Task: estimate the vdW-DF2 result for PdNiInSn in P4mm, tetragonal.
Answer: computed band gap 0.00 eV

Task: estimate the r²SCAN result for Co4RhNiAl6 in Imm2 (+1% uniaxial strain along [001], other dimensions held).
Answer: net magnetic moment 0.19 μB/atom

Task: estimate the RPA@r2SCAN result for Pb2STe in R-3m.
Answer: formation energy -0.56 eV/atom

Q: What does TASK give for Pb2ScBiO6 in R-3, rhombohedral?
A: The mean electron effective mass is 0.57 m_e.

Q: What does SevenNet-l3i5 (machine-learned potential) give for Au7Ag2 in P-31m, trigonal?
A: The elastic constant C44 is 9.79 GPa, the Poisson's ratio (Hill average) is 0.445, the longitudinal speed of sound in a polycrystal is 2.964 km/s, the transverse speed of sound in a polycrystal is 0.933 km/s and the elastic Debye temperature is 120.6 K.

Q: What does PBEsol give for CaCd2P2 in P-3m1, trigonal ((0001) biaxial strain, ε = +2%)?
A: The energy relative to the unstrained cell is 7.107 meV/atom and the mean in-plane stress, positive in tension is 2.717 GPa.

Q: What does PET-OMAD-S (machine-learned potential) give for CuSiP2 in I-42d, tetragonal?
A: The lowest optical phonon at the zone centre (negative if imaginary) is 90.72 cm⁻¹.

Task: estimate the HSE12s result for CoPtAgCu in Pmm2, orthorhombic.
Answer: computed band gap 0.00 eV

Task: estimate the rev-vdW-DF2 result for Ni2Cu2Al3 in I4mm (+1.2% biaxial strain in the (001) plane).
Answer: density of states within about 0.2 eV of the Fermi level 0.334 states/eV per atom

In the lab, C24H12 (P21/c) at ambient pressure shows a volume of 9.85 Å³/atom (diffraction).
Q: What does HSE06+D3(BJ) give for C24H12 in P21/c (at 2 GPa)?
A: The volume is 8.5 Å³/atom.

Q: What does BEEF-vdW give for NiBi2O6 in P42/mnm, tetragonal (in the ferromagnetic phase)?
A: The density of states within about 0.4 eV of the Fermi level is 0.357 states/eV per atom, the spin polarisation near the Fermi level is 5.96 % and the largest spin moment on one atom is 1.404 μB.

Task: estimate the TASK result for NaHCl2 in Pnnm, orthorhombic (remark: doubtful).
Answer: mean electron effective mass 1.97 m_e